First-principles data

## Cu₃TeS₃Cl [R3m, rhombohedral]
DFT (PBEsol) results
remark: without LO-TO splitting
ω_max(Γ): 352 cm⁻¹
measured: highest zone-centre phonon = 359 cm⁻¹ (powder, Raman)

## AlIn₆P₄As₃ [R3m, rhombohedral]
PET-OMat-S (machine-learned potential) results
remark: without LO-TO splitting
ω_max(Γ): 416 cm⁻¹

## Cu₂Sc [I4/mmm, tetragonal], at 15 gigapascals
RPBE results
remark: without LO-TO splitting
ω_max(Γ): 308 cm⁻¹

## GaSe, two-dimensional (2D) nanosheet, +3% in-plane uniaxial strain perpendicular to the shortest lattice vector
r²SCAN+D3(BJ)-ATM results
remark: without LO-TO splitting
ω_max(Γ): 306 cm⁻¹

## Ti₂PbSiO₆ [P4mm, tetragonal]
MACE-MPA-0 (machine-learned potential) results
remark: without LO-TO splitting
ω_max(Γ): 795 cm⁻¹

## rock-salt AlN
DFT (PBEsol) results
remark: without LO-TO splitting
ω_max(Γ): 461 cm⁻¹
measured: AlN (F-43m): highest zone-centre phonon = 646 cm⁻¹ (film, infrared spectroscopic ellipsometry)

## fluorite-type CoSi₂ [Fm3̄m, cubic]
CHGNet 0.3.0 (machine-learned potential) results
remark: without LO-TO splitting
ω_max(Γ): 177 cm⁻¹

## GaSrLiP₂ [I4̄m2, tetragonal]
DFT (PBEsol) results
remark: without LO-TO splitting
ω_max(Γ): 442 cm⁻¹